First-principles data

Ti3TaIn2 (P4/mmm), at 10 GPa; MACE-MPA-0 (machine-learned potential); frequency of the lowest Γ-point optical mode (negative values denote imaginary frequencies): 92.67 cm⁻¹
strontium monoaluminate (SrAl2O4) (Pnma), at 10 GPa; r²SCAN; calculated direct band gap: 5.228 eV [measured: SrAl2O4 (P21) at ambient pressure: band gap 6.5 eV]
BaBiO2I (I4mm), +2.25% shear strain between [100] and [001]; SevenNet-0 (machine-learned potential); energy difference ΔE with respect to the unstrained lattice: -0.050 meV atom⁻¹; shear component of the stress tensor: -0.023 GPa
intermetallic FeCuAl (P4/nmm); r²SCAN; frequency of the lowest Γ-point optical mode (negative values denote imaginary frequencies): 134.2 cm⁻¹
intermetallic Ir3Au (R-3m), ε_biax = +2% in the (0001) plane, all other strains zero; r²SCAN (remark: without LO-TO splitting); highest optical phonon frequency at Γ: 191 cm⁻¹
intermetallic BaSrGa (F-43m); r²SCAN; mean atomic volume: 42.2 Å3/atom
ordered GaAs0.8Sb0.2 (I-4m2); PET-OMAD-S (machine-learned potential); shear modulus (VRH average): 35.50 GPa; Young's modulus E in the Hill approximation: 88.70 GPa; elastic stiffness c11: 113.2 GPa; elastic stiffness c12: 20.91 GPa; elastic stiffness c13: 42.85 GPa; elastic stiffness c33: 90.83 GPa
SrZrSeO6 (P312), in the unit cell of SrZrTeO6; G0W0+BSE; electron–hole binding energy of the lowest direct excitonic state: 0.952 eV; n_BSE(589 nm): 2.001
Ba2AgO2F (R-3m); HSE; frequency of the lowest Γ-point optical mode (negative values denote imaginary frequencies): 41.24 cm⁻¹
intermetallic Pd7Li (Fm-3m); r²SCAN; theoretical density: 10.70 g/cm^3; mean distance to the closest neighbouring atom: 2.743 angstrom; length of lattice vector a: 7.758 angstrom; mean distance between the lithium site and the 12 closest atoms: 2.743 angstrom
barium ruthenium aluminum oxide (Ba2RuAlO6) (Fm-3m), +4.5% [110]/[001] shear strain; r²SCAN (remark: not the ground state); highest spin magnetic moment among all atomic sites: 1.686 μ_B; energy difference ΔE with respect to the unstrained lattice: 10.38 meV atom⁻¹; shear component of the stress tensor: 6.002 GPa
barium copper gold oxide (Ba2CuAuO4) (P4/mmm); r²SCAN (remark: doubtful); N(E) within ~0.2 eV of EF: 0.487 states/eV per atom
AlIn5SbAs5 (P1); r2SCAN+SOC (remark: doubtful: it includes the strain energy of another functional's geometry); formation energy per atom: -0.22 eV per atom
InGa2BP4 (Cm); MS1; formation energy per atom: -0.19 eV per atom
intermetallic Ag2PtCu2Al3 (Cmm2); GGA-PBEsol; Debye temperature from elastic constants: 274.3 K
HfZrGe (P4/nmm); GGA-PBEsol; N(E) within ~0.2 eV of EF: 0.614 states/eV per atom; shear modulus (VRH average): 60.19 GPa; Young's modulus E in the Hill approximation: 156.2 GPa; elastic stiffness c11: 168.6 GPa; elastic stiffness c12: 123.3 GPa; elastic stiffness c13: 74.69 GPa